At the B3LYP level, SrRu2O6 [P-31m] (remark: doubtful) shows a computed largest Eg near the Fermi energy of 0.651 eV. In experiments on SrRu2O6 (P-31m), the band gap is 0.4 eV (single crystal, 10 K, Ru L3 RIXS).
At the GGA-PBEsol level, RbAuSeS2 [C2/c] shows a mean atomic volume of 26.9 A^3/atom.
At the r2SCAN meta-GGA level, the Be_{Fe} defect (next to 4 Fe and 4 Ga) in D03 Fe3Ga [Fm-3m] (substitution level 1/24) shows a density of states within about 0.4 eV of the Fermi energy of 0.640 states/eV per atom, a spin polarization P close to the Fermi level of -48.07 %, a net μ_spin per cell of 57.92 μB and a max. atomic spin moment ms of 2.821 μB.
At the GGA-PBEsol level, a neutral O vacancy in Zr5Ge3O [P63/mcm] (36-atom cell, from the pure elements) shows a formation energy of 5.09 eV.
According to r2SCAN meta-GGA, the N_{C} defect (site 2 of 3) in Zr4Ta2C5 [C2/m] (substitution level 1/15) has a density of states within about 0.4 eV of the Fermi energy of 0.279 states/eV per atom.
At the GGA-PBEsol level, the Sb_{As} defect in Ca3AsClBr2 [P4/mmm] (substitution level 1/4) shows a substitutional energy of 0.74 eV.
At the TM level, the neutral Sb_{Bi} defect in PtBiSb [P2_13] (periodic cell with 24 atoms) shows a density of states within about 0.4 eV of the Fermi energy of 0.275 states/eV per atom.
At the GGA-PBEsol level, Ru2CoNi(11-20) [P-6m2] (film 7.8 angstroms in thickness) shows a mean nearest-neighbour distance of 2.448 Å, a slab thickness d between the centres of the outermost atoms of 6.392 Å and a closest atom–atom distance of 2.417 Å.
According to DFT-LDA, ordered Ga0.75Al0.25N [Fmm2] has a computed largest Eg near the Fermi energy of 2.473 eV and a computed energy gap between occupied and unoccupied states of 2.473 eV. In experiments on Ga0.75Al0.25N (alloy, P63mc), the band gap is 3.95 eV (film, 106 nm, 300 K, spectroscopic ellipsometry).
At the GGA-PBEsol level, BaCu2In [R-3m] shows a heat of formation of -0.15 eV atom⁻¹.
At the optB88-vdW level, a (10-10) film of ScRuIn (about 11 Å thick (on the ordered crystal's own axes), with Cd for the outermost In) shows a computed electronic band gap of 0.00 eV.
At the r2SCAN meta-GGA level, the (100) surface of TiNbGe2Si2 [C2] (4.3 Å film) shows a vacuum work function of 4.36 eV.
At the r²SCAN+SOC level, Cd substituting for Sn in Y6CoSn2 [P31m] (1 in 6) (remark: doubtful: it includes the strain energy of another functional's geometry) shows a substitutional energy of 1.30 eV.
According to GGA-PBEsol, the (101) surface of Si4C [I41/amd] (10.4 Å film) has a vacuum work function of 5.07 eV.
According to PBEsol+SOC, MoFe2Pt3 [P4/mmm] has a net magnetization of 1.08 μB/atom.
At the HSE06 hybrid DFT level, InGaAl3Sb5(010) [Imm2] (film 8.8 angstroms in thickness) shows a mean nearest-neighbour distance of 2.672 Å, a slab thickness d between the centres of the outermost atoms of 7.329 Å and a closest atom–atom distance of 2.635 Å.
According to GGA-PBEsol, the neutral V_{O} defect (next to 1 Cu, 2 Ga and 1 Sn) in CuSn2GaO4 [C2/m] (32-atom supercell, elemental reference states) has a formation energy of 4.12 eV.
According to HSE06 hybrid DFT, Mg2Cd3Se2Te3 [F222] has a cell length a of 4.496 Å, a cell length c of 31.69 Å, a theoretical density of 4.803 g/cc, a mean nearest-neighbour distance of 2.733 Å and a mean interatomic distance between selenium and its 4 nearest neighbouring atoms of 2.685 Å.
At the r2SCAN meta-GGA level, Mn2Te3(10-11) [P6_3/mcm] (film 8.1 angstroms in thickness) shows a net magnetization of 1.40 μB/atom.
At the HSE06 hybrid DFT level, the neutral V_{Y} defect in ordered YGa1.5Al1.5 [Pmmm] (periodic cell with 32 atoms) shows a density of states within about 0.4 eV of the Fermi energy of 0.293 states/eV per atom.
At the DFT-LDA level, YRu2Ga2B [P4/mmm] shows a density of states within about 0.4 eV of the Fermi energy of 0.379 states/eV per atom.
At the PBEsol+SOC level, the Re_{Al} defect in AgAlO2 [P6_3/mmc] (substitution level 1/8) (remark: doubtful: the moment doesn't fit the electron count, so bands are partly filled on this k-mesh) shows a net μ_spin per cell of 2.251 μB, a max. atomic spin moment ms of 1.867 μB and a max. abs. orbital moment on a single atom of 0.006 μB.
According to HSE06 hybrid DFT, the S_{Te} defect in AgInSeTe [R3m] (substitution level 1/7) has a substitutional energy of -0.45 eV.
According to HSE06 hybrid DFT, Ni3In4(001) [C2/m] (film 9.8 angstroms in thickness) has a density of states within about 0.2 eV of the Fermi energy of 0.441 states/eV per atom.
According to rVV10, In3GaSe2S2 [P3m1] has a computed energy gap between occupied and unoccupied states of 0.174 eV.
At the r2SCAN meta-GGA level, ordered ZnSe0.25Te0.75 [Pmm2] shows a cell length a of 4.249 Å, a unit cell dimension b of 8.501 Å and a cell length c of 5.988 Å.
At the r2SCAN meta-GGA level, the Zn_{Al} defect in LiCd2AlSe4 [I-4] (substitution level 1/5) shows a cell length a of 5.896 Å, a cell length c of 11.84 Å, a mean dopant-site bond length (CN = 4) of 2.449 Å and a lattice volume change on a per-atom basis of 0.064 %.
At the PET-OMat-S (machine-learned potential) level, an atomically thin sheet of VPt3S2Se6 [Pm] (1 monolayer) (remark: doubtful: it includes the strain energy of another functional's geometry) shows a heat of formation of -0.43 eV atom⁻¹.
According to r2SCAN meta-GGA, the neutral Au_{i} defect in WAs2 [C2/m] (36-atom cell, W-rich growth conditions) has a formation energy of 4.86 eV.
At the DFT-LDA level, the (110) surface of CrIrGa2 [Fm-3m] (8.5 Å film) shows a net magnetization of 0.81 μB/atom.
According to r²SCAN+rVV10, ZrMo2O8 [C2/m] has a cell length a of 9.714 Å, a unit cell dimension b of 6.023 Å and a cell length c of 5.385 Å.
At the rev-vdW-DF2 level, the (10-10) surface of Mg2Y3In [P-3m1] (9.1 Å film) shows a vacuum work function of 3.46 eV.